| Crystal | Space group | System | Method | Remark | Result | observed |
|---|---|---|---|---|---|---|
| tetragonal TiCsF₄ | No. 123 | - | GGA-PBEsol | the magnetic order is undecided | largest atomic moment 0.69 μB; magnetisation 0.11 T; size of the spin polarisation at Fermi level 100 %; lead of parallel spins over the best other order 0.0 meV per magnetic atom | - |
| rhombohedral VMgTlO₄ | No. 146 | - | r²SCAN | - | calculated least direct gap 3.77 eV | - |
| rhombohedral GaTaHfC | No. 160 | - | r²SCAN | - | shear modulus 97.4 GPa; Young's modulus 247 GPa | - |
| tetragonal Fe₂Sc | No. 139 | - | r²SCAN | - | net magnetic moment 1.7 μB per atom | Fe2Sc (P63/mmc): saturation moment per atom 0.7733 μB (powder, 4 K, magnetometry) |
| trigonal CoLuO₃ | No. 164 | - | r2SCAN+U | - | formation energy -2.5 eV per atom | - |
| orthorhombic MgAgN | No. 70 | - | r2SCAN+rVV10 | - | net magnetic moment 0.0 μB per atom | - |
| thiospinel Ti₂MgS₄ | - | - | r²SCAN | - | formation energy -1.6 eV per atom | - |
| rhombohedral HgPbF₆ | No. 148 | - | r2SCAN+rVV10 | - | bulk modulus 33 GPa | - |
| tetragonal MgLi₂Br₄ | No. 121 | - | r²SCAN | - | volume 29 Å³ per atom | - |
| monoclinic Mn₅Cu₄F₁₈ | No. 14 | - | r²SCAN | - | density 4.36 g/cm³; energy above competing phases 1 meV/atom; cohesive energy 4.20 eV/atom | - |
| rhombohedral Pb₃Ag₂Se₄ | No. 166 | - | r2SCAN+rVV10 | - | volume 26 Å³ per atom | - |
| LiSrScAs2 | I-4m2 | - | r²SCAN | - | formation energy -1.2 eV per atom | - |
| LiCrV6O8 | C2/m | - | r2SCAN+U | - | net magnetic moment 0.0 μB per atom | - |
| VRe3 | Pm-3n | (100) surface | r²SCAN | - | surface energy 3.0 J/m² | - |
| monoclinic LiB₂F₇ | No. 5 | - | GGA-PBE | - | net magnetic moment 0.0 μB per atom | - |
| zinc-blende BeS | F-43m | - | GGA-PBE | - | calculated least direct gap 5.60 eV | - |
| hexagonal SnScLi | No. 194 | - | r²SCAN | - | bulk modulus 60 GPa | - |
| orthorhombic Th₃NaPSe₅ | No. 31 | - | r2SCAN+rVV10 | - | volume 26 Å³ per atom | - |
| rhombohedral Cu₃AsS₃ | No. 161 | - | HSE | - | calculated band gap 2.0 eV | Cu3AsS3 (I-43m): band gap 1.0 eV (approximate) |
| orthorhombic Mn₃Ba₄N₆ | No. 60 | double counting: following, kelvin: 600 | PBEsol+DMFT at 600 K | - | magnetic ions' share of the states at the poorer edge of the gap by DMFT, taken as 0 if there is no gap or a wide band sets it 0.0 % | - |
| CoSeCl | C2/m | - | r2SCAN+rVV10 | - | net magnetic moment 0.0 μB per atom | - |
| orthorhombic MoW₃B₂ | No. 42 | - | r²SCAN | - | density 15.14 g/cm³; energy above competing phases 23 meV/atom; cohesive energy 7.27 eV/atom; states at Fermi level 0.57 per eV per atom | - |
| monoclinic Be₃Cu₄B₃S₁₀ | No. 5 | - | GGA-PBE | - | volume 15 Å³ per atom | - |
| tetragonal Pb₂EuLi₅ | No. 123 | - | r²SCAN | - | shear modulus 24 GPa; Young's modulus 57 GPa | - |
| CsMnAuSe2 | Cmme | - | r2SCAN+rVV10 | - | largest atomic moment 4.17 μB; magnetisation 0.00 T; lead of parallel spins over the best other order -187 meV per magnetic atom | - |
| orthorhombic EuNaAsS₄ | No. 40 | - | GGA-PBE | - | formation energy -1.0 eV per atom | - |
| rhombohedral CdSrO₂ | No. 166 | - | r2SCANh | - | formation energy -1.9 eV per atom | - |
| tetragonal PdFe₂SrO₅ | No. 127 | - | r²SCAN | - | volume 12 Å³ per atom | - |
| Sr2CaTeO6 | I4/m | - | r²SCAN | - | density 5.24 g/cm³; cohesive energy 5.10 eV/atom | - |
| cubic Be₂Rb₂O₃ | No. 199 | - | HSE | - | formation energy -2.1 eV per atom | - |
| orthorhombic AlLiS₂ | No. 26 | gap: HSE06, wavelength: 589, thickness: 500 | an independent-particle absorption spectrum (r2SCAN+rVV10, shifted to HSE06's gap) | - | Abbe number 27.5 | - |
| tetragonal Ir₂LaP₂ | No. 129 | - | r²SCAN | - | formation energy -1.1 eV per atom | - |